First-principles data

Within MACE-MPA-0 (machine-learned potential), BaSrNb2O6 (P4/mmm, No. 123) is found to have a volume of 13.9 Å³ per atom.

Within GGA-PBEsol, Ce (P63/mmc) (remark: doubtful) is found to have a volume of 23.9 Å³ per atom. In the lab, Ce (Fm-3m) shows a volume of 34.37 Å³/atom (diffraction).

cubic perovskite BaTiO3 ((110) in-plane biaxial strain of +3%) was studied in CHGNet 0.3.0 (machine-learned potential), where its volume equals 13.7 Å³ per atom. Experimentally, unstrained BaTiO3 (Pm-3m) has a volume of 12.86 Å³/atom (diffraction).

Within LDA, galena (PbS) is found to have a volume of 24.5 Å³ per atom. As measured, PbS (Fm-3m) has a volume of 25.91 Å³/atom (150 K, diffraction).

Within PET-MAD-S 1.6 (machine-learned potential), Cu2InGaSe4 (I-4, No. 82) ((001) in-plane biaxial strain of +2%) is found to have a volume of 23.5 Å³ per atom.

Within r²SCAN, PtSn (Pm-3m, No. 221) is found to have a volume of 18.6 Å³ per atom. In experiments on PtSn (P63/mmc), the volume is 19.81 Å³/atom (diffraction).

WCu (P4/mmm) was studied in GGA-PBEsol, where its volume equals 13.6 Å³ per atom.

FeCoPdNi (Pmmm, No. 47) was studied in PET-OMat-S (machine-learned potential), where its volume equals 12.3 Å³ per atom.